Simulation summary

Formula	Space group	Case	lab value	Theory	Remark	Result
Sr4Cr3O10	I4/mmm	+1.6% biaxial strain in the (001) plane, other dimensions held	-	GGA-PBEsol	not the ground state	density of states within about 0.4 eV of the Fermi energy 0.479 states/eV per atom; spin polarisation of the electronic states near the Fermi level 90.85 %; largest on-site spin moment 1.878 μB; energy difference ΔE with respect to the unstrained lattice 6.179 meV/atom; mean in-plane stress (negative in compression) 5.075 GPa
Sn$_{6}$AgNi	P$\bar{3}$, #147	-	-	PET-OMat-S (machine-learned potential)	-	heat of formation 0.02 eV atom⁻¹
ordered Hf$_{0.75}$Zr$_{0.25}$O$_{2}$	Amm2, #38	+1% (001) biaxial strain	-	TM	-	energy difference ΔE with respect to the unstrained lattice 3.732 meV/atom; mean in-plane stress (negative in compression) 5.733 GPa
Fe5Ga7	I4mm	on the lattice of Fe5Sn7	-	MS-PBEl	-	density of states within about 0.4 eV of the Fermi energy 0.510 states/eV per atom; spin polarisation of the electronic states near the Fermi level -25.89 %; largest on-site spin moment 2.824 μB
V$_{3}$TiC$_{3}$	R3m, #160	-3% (0001) biaxial strain	-	r²SCAN	-	cell parameter a 2.881 angstrom; c-axis length 28.75 angstrom; mass density 5.706 g/cm3; mean nearest-neighbour distance 2.030 angstrom; shortest V–neighbor distance in the first coordination shell 1.972 angstrom; maximum distance from V to its first-shell neighbors 2.082 angstrom
TaTi$_{3}$C$_{3}$	Cmcm, #63	-	-	HISS	-	density of states within about 0.4 eV of the Fermi energy 0.263 states/eV per atom
CmO2	Fm-3m	-1.5% biaxial strain in the (111) plane	-	HSE	-	net magnetic moment μ 2.00 μ_B/atom
Sc6WO12	R-3	-	-	SCAN0	-	calculated lowest direct bandgap 5.882 eV
CuCsF$_{6}$	R$\bar{3}$, #148	-	-	GGA-PBEsol	-	elastic stiffness coefficient c$_{44}$ 2.83 GPa; Poisson's ratio (Hill) 0.329; polycrystalline longitudinal elastic wave velocity v$_{l}$ 2.200 km s⁻¹; aggregate shear-wave velocity V$_{S}$ 1.110 km s⁻¹; Debye characteristic temperature from elastic data 145.3 K
Hg$_{3}$AgNb$_{6}$	Amm2, #38	-	-	r²SCAN	-	cell parameter a 4.812 angstrom; cell length b 4.812 angstrom; c-axis length 16.22 angstrom; mass density 11.20 g/cm3; mean nearest-neighbour distance 2.858 angstrom
Ga$_{4}$Sb$_{3}$PS$_{4}$	Cm, #8	-	-	GGA-PBEsol	-	heat of formation -0.35 eV atom⁻¹
Mo$_{5}$TaTi$_{2}$	P4$_{2}$/mmc, #131	-	-	PET-MAD-S 1.6 (machine-learned potential)	-	heat of formation -0.13 eV atom⁻¹
FePd4Ni4	I4/mmm	-	-	GGA-PBEsol	-	density of states within about 0.2 eV of the Fermi energy 1.024 states/eV per atom; spin polarisation of the electronic states near the Fermi level -67.91 %; largest on-site spin moment 3.084 μB
Rh$_{3}$CaGe$_{2}$	P6/mmm, #191	uniaxial [0001] strain of -2%	-	r²SCAN	doubtful: the k-mesh, or the interpolation on it, may be too coarse	density of states within about 0.2 eV of the Fermi energy 0.293 states/eV per atom
PtC$_{2}$O$_{4}$	P2$_{1}$/c, #14	-	-	HSE	-	calculated lowest direct bandgap 2.700 eV; optical transition energy (median) 8.958 eV
Xe	Im$\bar{3}$m, #229	sheared by +2.4% between the [001] and [110] axes	-	HSE06+D3	doubtful: two programs disagree under rVV10	shortest Xe–neighbor distance in the first coordination shell 4.508 angstrom; maximum distance from Xe to its first-shell neighbors 4.612 angstrom
NbHfCGe	P$\bar{3}$m1, #164	-	-	PET-OMAD-S (machine-learned potential)	-	cell volume per atom 14.8 Å3/atom
Rh$_{5}$Mo	Cmmm, #65	-	-	SevenNet-l3i5 (machine-learned potential)	-	modulus of rigidity (Hill average) 86.28 GPa; Young's modulus (Voigt–Reuss–Hill average) 232.2 GPa; Poisson's ratio (Hill) 0.346; polycrystalline longitudinal elastic wave velocity v$_{l}$ 5.600 km s⁻¹; aggregate shear-wave velocity V$_{S}$ 2.720 km s⁻¹; Debye characteristic temperature from elastic data 373.2 K
cubic CuLaO$_{3}$	-	-	-	WC	-	density of states within about 0.2 eV of the Fermi energy 0.227 states/eV per atom
ZnSnSSe	P3m1, #156	+2% (0001) biaxial strain	-	r2SCAN+rVV10	-	calculated energy band gap 1.02 eV
HfWMn4	F-43m	+3% uniaxial strain along [111]	-	GGA-PBEsol	doubtful: the average over energy may be far from the value at the Fermi level itself, and can even change the other way	density of states within about 0.2 eV of the Fermi energy 1.622 states/eV per atom
Mg7CuO8	R-3m	at 5 GPa	-	MACE-MPA-0 (machine-learned potential)	-	cell volume per atom 9.4 Å3/atom
ordered Cs$_{1.5}$Na$_{1.5}$Sb	P3m1, #156	-	-	PBEsol+D3(BJ)	doubtful: it includes the strain energy of another functional's geometry	heat of formation -0.47 eV atom⁻¹
rock-salt MgS	Fm$\bar{3}$m, #225	-	highest zone-centre phonon = 240 cm⁻¹ (infrared spectroscopy)	GGA-PBEsol	without LO-TO splitting	ω$_{max}$(Γ) 244 cm-1